We ran DFT-LDA on a two-dimensional (2D) nanosheet of rhombohedral MnPSe3 (R-3) (number of layers: 1) (remark: not the ground state; doubtful: it includes the strain energy of another functional's geometry) and found that its formation enthalpy is -0.1 eV per atom. We ran DFT (PBEsol) on monoclinic ordered LiSi0.5Ge0.5TaO5 (C2) and found that its formation enthalpy is -2.6 eV per atom. When monoclinic Ni3Cl5Br (Cm) is calculated with DFT (PBEsol) (remark: doubtful: it includes the strain energy of another functional's geometry), the formation enthalpy is -0.6 eV per atom. When a two-dimensional (2D) nanosheet of orthorhombic NbMoSe4 (Pmmn) (number of layers: 1) is calculated with r2SCAN meta-GGA (remark: doubtful: it includes the strain energy of another functional's geometry), the formation enthalpy is -0.8 eV per atom. We ran DFT (PBE) on tetragonal Li2Pd7Pt5Cd2 (I-42m) (remark: doubtful: it includes the strain energy of another functional's geometry) and found that its formation enthalpy is -0.3 eV per atom. We ran DFT (PBE) on InGa2AlP4 (Cm) and found that its formation enthalpy is -0.4 eV per atom. When tetragonal Ta3Nb3CN5 (P4mm) is calculated with DFT (PBE) (remark: doubtful: it includes the strain energy of another functional's geometry), the formation enthalpy is -1.1 eV per atom. We ran PBE+D3 on a sheet of Sb4Te5Se and found that its formation enthalpy is 0.0 eV per atom. We ran DFT (PBE) on trigonal In6As5Sb (P3m1) and found that its formation enthalpy is -0.2 eV per atom. We ran RPBE on cubic ordered K0.75Rb0.25CdCl3 (Im-3m) (remark: doubtful: it includes the strain energy of another functional's geometry) and found that its formation enthalpy is -1.4 eV per atom. When triclinic KLi4TaO5 (P-1) is calculated with DFT-LDA, the formation enthalpy is -2.6 eV per atom. When tetragonal WGeSi (I4mm) is calculated with r2SCAN meta-GGA (remark: doubtful: it includes the strain energy of another functional's geometry), the formation enthalpy is -0.1 eV per atom. We ran MACE-MPA-0 (machine-learned potential) on monoclinic ordered In0.5Ga0.5P0.5Sb0.5 (Pm) and found that its formation enthalpy is -0.2 eV per atom. When monoclinic Al6P3Sb2As (Pm) is calculated with DFT (PBE), the formation enthalpy is -0.4 eV per atom. We ran optB86b-vdW on rhombohedral Mn3Co3Si2 (R-3m) (remark: doubtful: it includes the strain energy of another functional's geometry) and found that its formation enthalpy is -0.3 eV per atom. When orthorhombic GePb3C3Sn (Pmm2) is calculated with r2SCAN meta-GGA, the formation enthalpy is 1.1 eV per atom. When trigonal In2GaAl3N6 (P31m) is calculated with DFT (PBEsol) (remark: doubtful: it includes the strain energy of another functional's geometry), the formation enthalpy is -0.7 eV per atom. We ran SevenNet-l3i5 (machine-learned potential) on rhombohedral YAgF4 (R-3m) and found that its formation enthalpy is -3.1 eV per atom. When monoclinic Ge2Bi2Te5 (Cm) is calculated with DFT (PBEsol), the formation enthalpy is -0.1 eV per atom. Experiment gives Ge2Bi2Te5 (P-3m1) a formation enthalpy of -210 kJ/mol (powder, 298 K, EMF of concentration cells). We ran DFT (PBEsol) on tetragonal ordered SrHf0.5Zr0.5O3 (P4/mcc) and found that its formation enthalpy is -3.5 eV per atom. When a sheet of AgSO3F (C2/m) (1 layer) is calculated with DFT-LDA (remark: doubtful: it includes the strain energy of another functional's geometry), the formation enthalpy is -1.3 eV per atom. When chalcopyrite AgAlS2 is calculated with r2SCAN meta-GGA (remark: doubtful: it includes the strain energy of another functional's geometry), the formation enthalpy is -0.9 eV per atom. When triclinic ordered In0.25Ga0.25Al0.5N (P1) is calculated with WC (remark: doubtful: it includes the strain energy of another functional's geometry), the formation enthalpy is -0.8 eV per atom. When rhombohedral In2NbVO6 (R-3) is calculated with DFT-LDA (remark: doubtful: it includes the strain energy of another functional's geometry), the formation enthalpy is -2.3 eV per atom.